rhombohedral GaInO3 [No. 160] by RPBE (remark: doubtful: it relaxed to a cell whose proportions differ from the given one's by over 8%) -> atomic volume 13.7 Å^3/atom; vs experimental value: GaInO3 (P63/mmc): volume = 11.42 Å³/atom (diffraction)